C4H6Cl4N2Zr (P21/c): calculated and measured properties

Volume. Measurements give 16.46 Å³/atom (diffraction). Calculations give 15.14 Å³/atom with r2SCAN+rVV10.